crystal  symmetry  case  method  remark  result  lab value
BaZrS3  I4/mcm, tetragonal  -  r²SCAN+rVV10  -  mean atomic volume 24.8 Å^3/atom  -
Cs3LiAg2Te3  P3m1  start: r²SCAN  GW (G₀W₀@r²SCAN)  -  computed bandgap energy 1.85 eV  -
ZnAl2GeP4  P2221, orthorhombic  -  r²SCAN+rVV10  -  density ρ 3.27 g/cc; energy of cohesion 3.92 eV/atom  -
Na3Pb2Cl7  Cm, monoclinic  -  DFT (PBEsol)  without LO-TO splitting  highest Γ-point phonon frequency 226 cm-1  -
Cs2NaInBr6  Fm-3m, cubic  -  r²SCAN+rVV10  -  computed smallest valence-to-conduction band separation at the same k-point 2.47 eV  -
Ca4CdO5  P4/nmm, tetragonal  -  r2SCAN meta-GGA  -  net magnetic moment μ 0.00 μ_B/atom  -
Ca2Zn6Ge3  P-62m, hexagonal  -  r2SCAN meta-GGA  -  total solar absorptance of a smooth, flat surface 49 %; −Re(ε)/Im(ε) at a wavelength of 633 nm 0.00; power reflection coefficient at 633 nm 48 %; daylight transmittance at a film thickness of 10 nm 17 %; reflectance contrast between polarisations at 633 nm 7 points  -
MgNb2Si2  P4/mbm, tetragonal  -  r2SCAN meta-GGA  -  formation energy per atom -0.47 eV/atom  -
ordered PbTe0.5Se0.5  R-3m, rhombohedral  -  DFT-LDA  -  computed bandgap energy 0.32 eV  PbTe0.5Se0.5 (alloy, Fm-3m): band gap = 0.3 eV (300 K, optical gap)
rhombohedral Sb2Te3  R-3m, rhombohedral  -  HSE06 hybrid DFT  -  computed bandgap energy 0.43 eV  band gap = 0.3 eV (tetradymite, 298 K)
Ba2Tl3Sn  P3m1  -  r2SCAN meta-GGA  -  ρph(300 K) along the best-conducting direction (r2SCAN) 137.58 uOhm cm; resistivity anisotropy ρ_max/ρ_min (r2SCAN) 1.02; resistivity due to phonon scattering at 77 K, calculated with Ziman's formula 33.10 uOhm cm; temperature coefficient of the phonon-limited resistivity at 300 K in r2SCAN 0.34 % per K; Drude momentum relaxation time at T = 300 K calculated with r²SCAN 5.0 fs; plasma energy ħω_p (r2SCAN) 2.64 eV  -
AgInGeSe4  I-4, tetragonal  -  r²SCAN+rVV10  -  mean atomic volume 27.3 Å^3/atom  -
SrAlSi  P-6m2  -  linear response in PBEsol  -  electron-phonon coupling strength 0.75  -
Ca3Cd2  P4/mbm  -  r2SCAN meta-GGA  -  computed bandgap energy 0.00 eV  -
Li4CeSn2  R-3m, rhombohedral  -  r²SCAN+rVV10  -  maximum on-site magnetic moment 0.88 μ_B; μ0M 0.00 T; magnitude of the spin polarization at the Fermi level 0.0 %; energy of the lowest non-ferromagnetic order relative to the ferromagnetic state -7 meV per magnetic atom  -
WOCl4  P4, tetragonal  -  r²SCAN+D4  -  density ρ 3.38 g/cc; formation energy with respect to competing phases 23 meV atom⁻¹  WOCl4 (tetragonal, I4): density = 3.971 g/cm³ (X-ray density)
BaNH  P4/nmm  -  HSE06 hybrid DFT  -  computed bandgap energy 2.46 eV  -
Sr2GaSbO6  I4/m, tetragonal  -  an optimally tuned hybrid with spin-orbit coupling  -  computed bandgap energy 4.05 eV  band gap = 3.52 eV (powder, 295 K, diffuse reflectance)
LaRu2GeSi  I4mm  -  r2SCAN meta-GGA  -  mean atomic volume 18.3 Å^3/atom  -
Hf2TaN4  Cmmm, orthorhombic  -  DFT (PBE)  -  mean atomic volume 12.8 Å^3/atom  -
BiAlCl6  P-31c, trigonal  -  r²SCAN+rVV10  -  frequency of the highest optical mode at q = 0 neglecting LO–TO splitting 379 cm-1; frequency of the most intense Raman mode in the 120–400 cm⁻¹ range 265 cm-1; differential Raman cross-section per unit volume of the most intense peak between 120 and 400 cm⁻¹ 343.0 10⁻⁹ per cm and steradian; differential Raman cross-section per unit volume summed over all non-LO lines between 120 and 400 cm⁻¹ 649.8 10⁻⁹ per cm and steradian; peak area of the strongest Raman mode in the 120–400 cm⁻¹ region normalized to the area of the entire spectrum 48 %  -
KCuTe2  P4/nmm, tetragonal  ion: Cu, by: vacancy  the learned potential PET-MAD (on structures that it relaxed and DFT didn't)  -  Cu vacancy migration barrier from a machine-learned potential 0.51 eV  -
MgCu2-type BaRh2  -  -  r2SCAN meta-GGA  -  total solar absorptance of a smooth, flat surface 40 %; −Re(ε)/Im(ε) at a wavelength of 633 nm 0.16; power reflection coefficient at 633 nm 59 %; daylight transmittance at a film thickness of 10 nm 27 %; reflectance contrast between polarisations at 633 nm 0 points; imaginary part of the interband dielectric function averaged over 800–2500 nm 41.6  -
Pd2Sn  P63/mmc, hexagonal  -  DFT (PBE)  -  density ρ 10.64 g/cc; formation energy with respect to competing phases 25 meV atom⁻¹; energy of cohesion 4.03 eV/atom; density of states at the Fermi energy 0.47 per eV per atom  Pd2Sn (paolovite, Pnma): density = 11.08 g/cm³ (calculated from cell, X-ray)
Li2CuSiP  Amm2, orthorhombic  -  DFT (PBE)  -  mean atomic volume 14.2 Å^3/atom  -
P2TeO7  P21  -  HSE06 hybrid DFT  -  computed bandgap energy 5.25 eV  -
antifluorite Li2Te  -  -  HSE06 hybrid DFT  -  computed smallest valence-to-conduction band separation at the same k-point 4.04 eV  -
GaHfF7  C2/m, monoclinic  -  r2SCAN meta-GGA  -  net magnetic moment μ 0.00 μ_B/atom  -
HgCd2  Fmm2, orthorhombic  -  r²SCAN+rVV10  -  mean atomic volume 22.2 Å^3/atom  -
Cr2Se2S  C2/m, monoclinic  -  r2SCAN meta-GGA  -  largest principal effective mass of holes 1.26 m0; separation ΔE between the top valence band and the next lower band at the hole band edge 0.30 eV; minimum energy separation to the next conduction band for states near the CBM 0.27 eV; closest approach in energy of the top valence band to the next lower band around the VBM 0.00 eV  -
NaLiH2  R-3m  -  r2SCAN meta-GGA  -  density ρ 1.21 g/cc; formation energy with respect to competing phases 44 meV atom⁻¹; energy of cohesion 2.17 eV/atom  -
CaAu2Si2  I4/mmm  -  r²SCAN, for the best-conducting or the mean polarisation  -  lowest plasmon resonance energy (max-conductivity or avg. polarization) 14.69 eV  -